We ran hybrid DFT (HSE06) on YMnFeGe2 (space group I-4m2) and found that its total magnetic moment per atom is 1.18 Bohr magnetons per atom.
We ran WC on tetragonal InPt6Mn (space group P4/mmm) (shear strain of +3.6% between the [110] and [001] directions) and found that its total magnetic moment per atom is 0.51 Bohr magnetons per atom.
When tetragonal CuAu3Sc4 (space group P4/mmm) (under biaxial strain of +0.75% in the (001) plane) is calculated with DFT (r2SCAN), the V/N is 19.0 A^3/atom.
We ran DFT (PBEsol) on GaAl2B2As5 (space group R3m) and found that its strong optical absorption onset E_onset at 10 μm⁻¹ is 2.211 eV, its reflectivity at 589 nm is 36.80 %, its n at 589 nm is 4.047, its extinction coefficient κ (λ = 589 nm) is 0.376, its n at 193 nm is 1.332 and its extinction coefficient κ (λ = 193 nm) is 2.808.
We ran hybrid DFT (HSE06) on monoclinic ScYO4 (space group Cm) (under biaxial strain of +1% in the (001) plane, other dimensions fixed) and found that its average nearest-neighbor distance is 1.923 Å, its shortest center-to-vertex distance in the O coordination polyhedron is 1.450 Å and its largest O–ligand distance in the first coordination shell is 2.275 Å.
We ran PET-MAD-S 1.6 (machine-learned potential) on Ba2Bi2O7 (space group C2/m) (-3.6% biaxial strain in the (010) plane, other dimensions held) and found that its strain energy is 23.00 meV atom⁻¹ and its mean biaxial stress (tension positive) is -5.149 GPa.
When tetragonal Ni3FeY4 (space group I4/mmm) is calculated with DFT (PBEsol), the formation energy from the elements is -0.21 eV/atom.
We ran DFT (r2SCAN) on β-NaFeO2-type zinc germanium dinitride (under uniaxial strain of +0.75% in the [100] direction) and found that its unit cell dimension a is 5.494 Å, its b lattice parameter is 6.417 Å, its lattice parameter c is 5.188 Å, its ρ_calc is 6.029 g/cm3, its average nearest-neighbor distance is 1.902 Å and its shortest center-to-vertex distance in the N coordination polyhedron is 1.856 Å. When ZnGeN2 (ordered orthorhombic, wurtzite-derived, Pna21) is measured, a = 6.44, b = 5.467, c = 5.191 Å (Pna21 setting, x-ray diffraction, on the paper's own axes).
We ran DFT (r2SCAN) on orthorhombic Ti5C2N3 (space group Immm) (under biaxial strain of -3% in the (001) plane) and found that its D(E) averaged from about 0.2 eV below to about 0.2 eV above EF is 0.336 states/eV per atom, its strain energy is 36.64 meV atom⁻¹ and its mean biaxial stress (tension positive) is -20.92 GPa.
When orthorhombic Sc6TeSe (space group Amm2) (under biaxial strain of +3% in the (001) plane) is calculated with AM05 (remark: doubtful: the average over energy may be far from the value at the Fermi level itself, and can even change the other way), the D(E) averaged from about 0.2 eV below to about 0.2 eV above EF is 1.273 states/eV per atom.
When tetragonal GaAl2CuV2 (space group I4/mmm) is calculated with PET-OMat-S (machine-learned potential), the lowest zone-center optical phonon frequency (negative if imaginary) is 89.98 cm-1.
We ran PET-OMat-S (machine-learned potential) on trigonal RhC6N6H3 (space group P-31m) and found that its V/N is 14.0 A^3/atom.